Calculated properties

* beta-Zn2V2O7 in C2/m: DFT (PBE) D_calc 3.986 g/cm3, mean distance to the closest neighbouring atom 1.770 Å, cell parameter a 7.057 Å, b lattice parameter 8.467 Å, c lattice constant 5.082 Å, conventional unit cell angle β 109.0 degrees
* cubic BaTiO3 in Pm-3m, -0.8% biaxial strain in the (001) plane: DFT (PBEsol) (remark: without LO-TO splitting) ω_max(Γ) 479 cm⁻¹ [observed: unstrained BaTiO3 (P4mm): highest zone-centre phonon 515 cm⁻¹ (single crystal, Raman)]
* C1 Si1 Sn1 Zr1, sheet, in the unit cell of PbSiCSn: DFT (PBE) N(E) within ~0.2 eV of E_F 1.196 states/eV per atom
* Hf2 S3 Se3 Ti1 in Cm, (001) in-plane biaxial strain of +0.75%: hybrid DFT (HSE06) calculated energy band gap 0.95 eV
* indium aluminum nitride (InAlN2) in I-42d, (001) in-plane biaxial strain of +1.2%: DFT (PBEsol) (remark: doubtful) average electronic part of the relative permittivity 6.243, long-wavelength refractive index n_∞ averaged over polarisation directions 2.499
* As1 C1 Na1 Ti2 in P4mm, under uniaxial strain of -1.2% in the [100] direction: DFT (PBEsol) volume per atom 19.0 Å^3/atom
* strontium bismuth niobium oxide (Sr2BiNbO6) in I4/m: DFT (PBEsol) cell parameter a 5.845 Å, c lattice constant 8.553 Å, D_calc 6.515 g/cm3, mean distance to the closest neighbouring atom 2.137 Å, smallest first-neighbour distance of strontium 2.590 Å, longest Sr–neighbour distance in the first coordination sphere 2.590 Å
* V2Co3Cu3 in C2/m: DFT (PBEsol) smallest first-neighbour distance of cobalt 2.370 Å, longest Co–neighbour distance in the first coordination sphere 2.682 Å